DFT results

Calculations on an isolated sheet of W3MoSe6Te2 with PBE0@PBE yield a theoretical Eg (direct) of 2.519 eV.

Calculations on 1T-hafnium(IV) selenide [P-3m1] (under biaxial strain of -1.6% in the (0001) plane) with rVV10 (remark: doubtful: the gap is so narrow that the bands may be crossed or inverted) yield a theoretical Eg (direct) of 1.158 eV. Measurements on unstrained HfSe2 (1T, P-3m1) find a smallest direct gap of 2.02 eV (reflectivity).

With GW (G₀W₀@LDA), we obtain for titanium orthosilicate [Cmmm] (under biaxial strain of -0.8% in the (001) plane) a theoretical Eg (direct) of 2.799 eV.

With PBE, we obtain for wurtzite zinc telluride [P63mc] (under biaxial strain of +1.6% in the (0001) plane) a theoretical Eg (direct) of 1.010 eV. Experiment gives ZnTe (P63mc) a band gap of 2.3 eV (nanostructure, micro-photoluminescence of single nanowires at room temperature).

With PBE, we obtain for berlinite aluminium orthophosphate [P3121] (under biaxial strain of -1% in the (0001) plane) a theoretical Eg (direct) of 5.671 eV.

With HSEsol, we obtain for AlGaCu2O4 [P-3m1] a theoretical Eg (direct) of 3.867 eV.

With PBE, we obtain for cubic perovskite cesium calcium tribromide [Pm-3m] a theoretical Eg (direct) of 4.643 eV.

Calculations on Be3HgS4 [Pm] (under an applied pressure of 4.5 GPa) with HSE06@PBE yield a theoretical Eg (direct) of 2.918 eV.

With r2SCAN, we obtain for paratellurite (tellurium(IV) oxide) (uniaxial strain ε = -1.2% along [110]) a theoretical Eg (direct) of 3.476 eV. Measurements on unstrained TeO2 (alpha-TeO2 (paratellurite), P41212) find a smallest direct gap of 3.79 eV (powder, diffuse reflectance spectroscopy).

Calculations on Zn5MgO6 [P3m1] with HSE06@PBE yield a theoretical Eg (direct) of 2.897 eV.

Calculations on MgZn3S4 [Pm] (-1.2% uniaxial strain along [010]) with PBE+D4 yield a theoretical Eg (direct) of 2.409 eV. Measurements on Zn0.75Mg0.25S (alloy, P63mc) find a band gap of 3.95 eV (film, 300 K, optical transmission).

Calculations on AlInN2 [P3m1] (under biaxial strain of -1% in the (0001) plane) with PBE+D3(BJ) yield a theoretical Eg (direct) of 0.929 eV. Experimentally, Al0.5In0.5N (alloy, wurtzite, P63mc) has an optical gap of 2.56 eV (film, sputtered on sapphire, degenerate n-type 10^20-10^21 cm-3, Burstein-Moss shifted).